We ran PET-OMat-S (machine-learned potential) on N<sub>8</sub>Si<sub>3</sub>Ti<sub>3</sub> (space group #146) and found that its volume per atom is 11 A^3/atom.
When AlCoNi (space group #107) is calculated with PET-OMat-S (machine-learned potential), the volume per atom is 12 A^3/atom.
We ran PET-MAD-S 1.6 (machine-learned potential) on Ge<sub>2</sub>TiZr (space group #166) and found that its volume per atom is 19 A^3/atom.
We ran DFT-PBE on α-quartz germanium(IV) oxide and found that its volume per atom is 14 A^3/atom. In the lab, it shows a volume of 13.53 Å³/atom (diffraction).
When Co<sub>2</sub>Fe (space group #12) is calculated with MEAM (force field), the volume per atom is 11 A^3/atom.
We ran CHGNet 0.3.0 (machine-learned potential) on W2MoO9 (space group P-3m1) (+0.8% uniaxial strain along [0001]) and found that its volume per atom is 14 A^3/atom.
We ran DFT-r2SCAN on Au<sub>3</sub>NaS<sub>2</sub> (space group #12) (at 1.5 GPa) and found that its volume per atom is 22 A^3/atom.
We ran DFT-r2SCAN on Al<sub>3</sub>AsP<sub>2</sub> (space group #156) and found that its volume per atom is 21 A^3/atom.
When Ba2TiTaO6 (space group P4/mmm) is calculated with DFT-r2SCAN, the volume per atom is 13 A^3/atom.
When CoGeNiSi (space group #4) (+1.2% uniaxial strain along [100]) is calculated with PET-OMat-S (machine-learned potential), the volume per atom is 12 A^3/atom.
When SnBi2P2I2 (space group R3m) is calculated with PBE+D3(BJ), the volume per atom is 29 A^3/atom.
We ran DFT-PBEsol on MoO<sub>6</sub>Sr<sub>2</sub>Ti (space group #87) and found that its volume per atom is 12 A^3/atom.
When Al<sub>2</sub>GaN<sub>4</sub>Sc (space group #123) is calculated with SCAN, the volume per atom is 9 A^3/atom.
We ran SevenNet-0 (machine-learned potential) on In<sub>7</sub>Ni<sub>4</sub>Sb (space group #160) and found that its volume per atom is 20 A^3/atom.
When Hf2V2N3 (space group R3m) is calculated with DFT-PBEsol, the volume per atom is 11 A^3/atom.
We ran DFT-r2SCAN on PtSn<sub>4</sub> (space group #68) and found that its volume per atom is 24 A^3/atom. Measurements on PtSn4 (Ccce) find a volume of 23.39 Å³/atom (diffraction).